DFT results

Crystal, Space group, System, observed, Theory, Remark, Result
MnCuCo4Sn2, "P4/mmm, #123", under biaxial strain of +0.75% in the (001) plane, -, HISS, doubtful: it relaxed to a cell whose proportions differ from the given one's by over 8%, electronic DOS in a window of about ±0.4 eV centered on the Fermi energy 0.253 states/eV per atom; degree of spin polarisation around E_F -20.19 %; largest local magnetic moment (spin contribution) 4.205 μB; energy relative to the unstrained structure 0.736 meV/atom; direction-averaged in-plane stress σ_ip (positive for tension) 0.937 GPa
Ni3In4Sn, "P4mm, #99", -, -, r2SCAN, doubtful, electronic DOS in a window of about ±0.2 eV centered on the Fermi energy 0.460 states/eV per atom
NaMgAsO4, "I-4, #82", -, -, SevenNet-0 (machine-learned potential), -, volume 15.9 Å³ per atom
NiFe3O6, "Cmmm, #65", "uniaxially strained by -4.5% along [001], zero transverse strain", -, AM05, -, calculated bandgap 0.00 eV
Zr2TaTe6, "C2/m, #12", applied [100]–[010] shear of +4.5%, -, r2SCAN+D3(BJ), -, electronic DOS in a window of about ±0.2 eV centered on the Fermi energy 0.432 states/eV per atom; energy relative to the unstrained structure 4.436 meV/atom; shearing stress (τ) 1.060 GPa
C6H8N2O2, P21/c, -, -, r2SCAN+D3(BJ), without LO-TO splitting, highest-frequency Γ mode without LO–TO splitting 3190 1/cm
CdHgSe2, "P3m1, #156", -, -, SevenNet-0 (machine-learned potential), -, formation energy per atom -0.42 eV atom⁻¹
Ti2Si2O7, C2/m, -, -, PBEsol, -, volume 11.0 Å³ per atom
C2H8ClN5O, P-1, at 2 GPa, "C2H8ClN5O (P-1) at ambient pressure: volume = 9.67 Å³/atom (120 K, diffraction)", rVV10, -, volume 8.6 Å³ per atom
C10H6B2F4N4, "C2/m, #12", at a pressure of 2 GPa, -, rMS-RPBEl, doubtful, hole eff. mass (directional harmonic avg.) 2.632 mₑ
Sc2NiCu2, "I4/mmm, #139", -, -, LDA, -, calculated bandgap 0.00 eV
Sr2TaNO3, "Immm, #71", -, -, PBEsol, -, volume 14.6 Å³ per atom